First-principles data

AlCa2O6Ta(10-14) surface (R-3, rhombohedral) by r2SCAN => surface energy 1.51 J/m2
Al9Ir3La2(010) surface (Cmcm, orthorhombic) by r2SCAN => surface energy 1.61 J/m2
Fe2SiO4 (Pnma) by r2SCAN+U => bulk modulus 138 GPa; vs measured: bulk modulus 132 GPa (olivine, single crystal, 300 K, isothermal, K' fixed at 4, to 14.0 GPa, natural sample with minor Mn and Mg, high-pressure X-ray diffraction)
Al4Co5Fe(110) surface (P4/mmm, tetragonal) by r2SCAN (remark: on (110), O next to Al, H to Co) => barrier to splitting adsorbed H2O in r2SCAN 0.69 eV, barrier to splitting gaseous H2O in r2SCAN 0.25 eV, transition-state energy for splitting H2O in r2SCAN 0.25 eV
W7Se2S28 (P1) by HSE06+D3 => volume 21.7 Å³/atom
GaAsO4 (Imma) by G0W0 with spin-orbit coupling => theoretical band gap 4.42 eV
ErHfN2 (Fd-3m, cubic) by r2SCAN => density 12.34 g/cm³, energy above competing phases -13 meV/atom, states at Fermi level 0.20 per eV per atom
Cu4PbPt8(001) surface (I4/mmm, tetragonal) by r2SCAN => surface energy 1.43 J/m2
FMg16N23Sb8(001) surface (P1, triclinic) by r2SCAN (remark: may be polar) => surface energy 1.46 J/m2
As3BaIr(101) surface (I4mm, tetragonal) by r2SCAN => surface energy 0.61 J/m2
alpha-PbO2-type GeO2(100) surface by r2SCAN+rVV10 => semilocal ionisation energy 9.27 eV, semilocal electron affinity 6.38 eV
CuNiSb2(121) surface (Pnnm, orthorhombic), without spin polarization by r2SCAN => surface energy 0.63 J/m2
K3Pd8Hg (P3m1) by r2SCAN => theoretical band gap 0.00 eV
Ba3F48P8Pd(102) surface (Amm2, orthorhombic) by r2SCAN+rVV10 (remark: may be polar) => surface energy 0.24 J/m2
CaGaGeTe2Y (R-3m, rhombohedral) by r2SCAN+rVV10 => formation energy -1.13 eV/atom
arsenolite (As4O6) (Fd-3m) by r2SCAN => volume 17.7 Å³/atom; vs measured: volume 16.98 Å³/atom (diffraction)
BaKMnO6U (P4/nmm, tetragonal) by HSE06 => theoretical least direct gap 3.18 eV
Co2MoN3(010) surface (Imm2, orthorhombic) by r2SCAN (remark: on (010), with the saddle 0.61 eV below the gas) => barrier to splitting gaseous H2O in r2SCAN 0.00 eV
Ta4ReN3 (P-6m2) by r2SCAN => density 16.20 g/cm³, energy above competing phases 235 meV/atom, cohesive energy 7.63 eV/atom, states at Fermi level 0.42 per eV per atom
Lu2MgSiO6 (P21/c) by r2SCAN => net magnetic moment 0.00 μB/atom
NiSc3 (Pnma, orthorhombic) by r2SCAN => formation energy -0.26 eV/atom
H2Hf2N3 (C2/m, monoclinic) by r2SCAN+D4 => bulk modulus 178 GPa
C5Ta6(10-1) surface (C2/m, monoclinic) by r2SCAN => work function 3.61 eV
GeSi3O (P3) by HSE06 => theoretical least direct gap 1.47 eV